Calculated properties

HSE06 run on CaSnN2 (R-3m) finished: computed least direct gap = 2.90 eV; vs lab value: band gap = 2.3 eV (UV-vis diffuse reflectance)
r²SCAN+rVV10 run on monoclinic nitrogen oxide trifluoride (10-2) (P21/c) finished: surface energy = 0.10 J/m2
HSE06 run on α-nitrogen tetroxide finished: computed least direct gap = 4.41 eV
r²SCAN run on tetragonal La4Al3O10 (I4/mmm) finished: net magnetic moment = 0.00 μB/atom
r²SCAN run on α-Ga2O3 (R-3c) finished: formation energy = -2.07 eV/atom; vs lab value: Ga2O3 (C2/m): formation enthalpy = -1083.3 kJ/mol (298 K)
HSE06 run on rhombohedral Pb5Cu2Se6 (R-3m) (remark: without spin-orbit coupling) finished: computed band gap = 0.34 eV
r²SCAN, for the best-conducting or the mean polarisation run on Na4Li2GeSbS2 (I4/mmm) finished: energy of the lowest plasmon for the best-conducting or the mean polarisation = 3.04 eV
a learned potential, on a structure that the potential relaxed and DFT didn't run on monoclinic ZrTa2S6 (C2/m) finished: volume by a learned potential, on a structure that it relaxed and DFT didn't = 19.92 Å³ per atom, formation energy by a learned potential, on a structure that it relaxed and DFT didn't = -1.327 eV per atom, energy above rivals by a learned potential, on a structure that it relaxed and DFT didn't = 47 meV per atom
r²SCAN run on rhombohedral NbAl5 (R-3c) finished: bulk modulus = 118 GPa
HISS run on rhombohedral BeGa2O4 (R-3) finished: computed band gap by HISS = 6.08 eV, computed excess of the least direct gap over the band gap by HISS = 0.00 eV
r²SCAN run on orthorhombic Hf2V2WO12 (Pbcn) finished: volume = 17.4 Å³/atom
r²SCAN run on rhombohedral CoRu3Sb9Te3 (R3), temperature: 300, grain: 50 finished: lattice thermal conductivity along c at 300 K by the Boltzmann equation in r2SCAN = 11.43 W/(m K), share of the lattice thermal conductivity in r2SCAN at 300 K that is left in grains of 50 nm = 29 %
r²SCAN run on Ag2MgSiTe4 (I-4) finished: net magnetic moment = 0.00 μB/atom
r²SCAN run on SmRhIn (P-62m) finished: mean ε2 of the transitions between bands from 800 to 2500 nm = 43.6, mean absorption of a small sphere in water from 700 to 1350 nm = 6.6 μm² per μm³, mean absorption of a small sphere in water from 400 to 700 nm = 14.9 μm² per μm³
r²SCAN run on orthorhombic ScIn2S4 (Imma) finished: phonon-limited resistivity at 300 K = 163.6 μΩ cm
r²SCAN+rVV10 run on orthorhombic PtGeSe (Pca21) finished: bulk modulus = 140 GPa
r²SCAN run on orthorhombic AlSi4As (Pmn21) finished: formation energy = -0.17 eV/atom
r²SCAN run on TlTiO(AsO4) (Pna21) finished: net magnetic moment = 0.00 μB/atom
r²SCAN run on tetragonal CrTiTaO6 (P42nm) finished: shear modulus = 110 GPa, Young's modulus = 285 GPa
r²SCAN run on Sc2MoB5 (Cmcm), (151) surface finished: work function = 4.02 eV
r²SCAN with independent particles and HSE06's gap, where absorption reaches 1 per μm run on monoclinic K4Pr2Se2S5 (P2), gap: HSE06, wavelength: 589, thickness: 500 (remark: by direct transitions alone, 0.24 eV above the indirect gap) finished: photon energy at which absorption reaches 1 per μm = 2.00 eV
r²SCAN run on orthorhombic YMo2Si (Cmcm) finished: net magnetic moment = 0.00 μB/atom
Ziman's formula (on r²SCAN's electron-phonon coupling, with PBEsol's spin-orbit correction) run on trigonal Th2CF2 (P-3m1), spin-orbit: if heavy finished: rise of the phonon-limited resistivity with temperature at 300 K in r2SCAN, with any correction for spin-orbit coupling = 0.374 % per K
HSE06 run on monoclinic TlSrMg3V3O12 (C2/c), temperature: 300 finished: lattice thermal conductivity in HSE06 at 300 K in the best direction = 1.79 W/(m K), mean lattice thermal conductivity with one isotope of each element at 300 K by the Boltzmann equation in HSE06 = 1.43 W/(m K), share of the heat-carrying phonons' scattering that is by four-phonon collisions at 300 K by the Boltzmann equation in HSE06 = 13.9 %, free path beyond which half of the heat is carried at 300 K by the Boltzmann equation in HSE06 = 3.7 nm, lattice thermal conductivity along a at 300 K by the Boltzmann equation in HSE06 = 1.33 W/(m K), lattice thermal conductivity along b at 300 K by the Boltzmann equation in HSE06 = 1.17 W/(m K)
Meep, on r²SCAN with the gap of HSE06 run on Sr5Ca4MgTe10 (R-3m), gap: HSE06, wavelength: 248, period: 100, width: 27, height: 150 finished: wire-grid extinction ratio at 248 nm = 49.6 dB, wire-grid transmittance at 248 nm = 50 %
r²SCAN run on rhombohedral Ta2Fe3AlSb (R3m), temperature: 300 finished: lattice thermal conductivity in its best direction at 300 K by the Boltzmann equation in r2SCAN = 14.76 W/(m K), mean lattice thermal conductivity with one isotope of each element at 300 K by the Boltzmann equation in r2SCAN = 14.20 W/(m K), share of the heat-carrying phonons' scattering that is by four-phonon collisions at 300 K by the Boltzmann equation in r2SCAN = 2.0 %, free path beyond which half of the heat is carried at 300 K by the Boltzmann equation in r2SCAN = 91.5 nm, lattice thermal conductivity along a at 300 K by the Boltzmann equation in r2SCAN = 14.76 W/(m K), lattice thermal conductivity along b at 300 K by the Boltzmann equation in r2SCAN = 14.76 W/(m K)
r²SCAN+U run on spinel MnRh2O4 finished: volume = 11.5 Å³/atom
r²SCAN+rVV10 run on rhombohedral sodium trioxovanadate(V) (R3c), (11-20) facet finished: surface energy = 0.92 J/m2
Boltzmann equation in r²SCAN+U run on Mg15NiO16 (P4/mmm) (remark: without scattering by spins) finished: ratio of the best direction's lattice thermal conductivity to the worst's at 300 K by the Boltzmann equation in r2SCAN+U = 1.09, lattice thermal conductivity in its worst direction at 300 K by the Boltzmann equation in r2SCAN+U = 36.39 W/(m K), mean lattice thermal conductivity in r2SCAN+U at 300 K = 37.5 W/(m K)
MS2 run on YCuC (P42/mmc) finished: net magnetic moment = 0.00 μB/atom
phonons alone in r²SCAN, at 300 K run on orthorhombic LaZn10Al2 (Fmmm) finished: mean free path of electrons at 300 K in r2SCAN, with any correction for spin-orbit coupling = 8.8 nm, phonon-limited resistivity at 300 K in r2SCAN, with any correction for spin-orbit coupling = 20.89 μΩ cm
r²SCAN run on tetragonal Ru4AlSi3 (P4/mmm) finished: volume = 12.5 Å³/atom